Simulation summary

| formula | symmetry | case | expt. | method | result |
|---|---|---|---|---|---|
| La2HfZn3In6 | C2/m, no. 12 | - | - | DFT-PBEsol | compression modulus 69 GPa |
| TaNb3AsBi3 | Pmm2, no. 25 | uniaxially strained by +1.2% along [010] | - | HISS | mean density of states in a window of roughly ±0.2 eV centred on E_F 0.189 states/eV per atom; strain energy per atom 1.114 meV atom⁻¹; uniaxial stress (tension positive) 1.502 GPa |
| ordered BeS0.2Te0.8 | Imm2, no. 44 | - | - | DFT (r2SCAN) | volume 20.8 Å³ per atom |
| Ir2In2B | Immm, no. 71 | pressure: 3 GPa | - | AM05 | mean density of states in a window of roughly ±0.2 eV centred on E_F 0.319 states/eV per atom |
| ZrTiSe4 | P2/m | -3% uniaxial strain along [010] | unstrained ZrTiSe4 (P2/m): volume = 23.13 Å³/atom (diffraction) | HSE06+D3(BJ) | volume 21.6 Å³ per atom |
| Cd5OSe4 | I-4m2, no. 119 | - | - | RS-DDH | computed minimum direct band gap 1.207 eV |
| PbMoF6 | R-3, no. 148 | - | - | TASK | mean density of states in a window of roughly ±0.2 eV centred on E_F 0.987 states/eV per atom; spin polarization near E_F 100 %; max. atomic spin moment m_s 1.862 Bohr magnetons |
| ZnCN2 | R-3m | - | - | DFT (r2SCAN) | average electron effective mass 0.67 m_0 |
| Ca4SeSF4 | Cmmm, no. 65 | - | - | PET-MAD-S 1.6+D3(BJ) (machine-learned potential) | polycrystalline shear wave velocity 2.934 km/s; Debye temperature (elastic) 380.7 K |
| Nb2CrMo3 | R-3m, no. 166 | - | - | SevenNet-0 (machine-learned potential) | Hill shear modulus 28.81 GPa; isotropic Young's modulus in the Voigt–Reuss–Hill (VRH) scheme 81.92 GPa; maximum zone-centre phonon frequency ω_max of the modelled cell 267.8 cm^-1; ΔE_mix vs. Fd-3m NbCr2 and Fd-3m NbMo2 8.972 meV atom⁻¹; ν_H 0.422; polycrystalline longitudinal sound velocity 4.894 km/s |
| Nb2S | P4/nmm | +2% uniaxial strain along [110] | - | r2SCAN+D3(BJ) | average Poisson strain -0.522 % |
| La2PtSi3 | Pmm2, no. 25 | - | - | hybrid DFT (HSE06) | volume 21.8 Å³ per atom |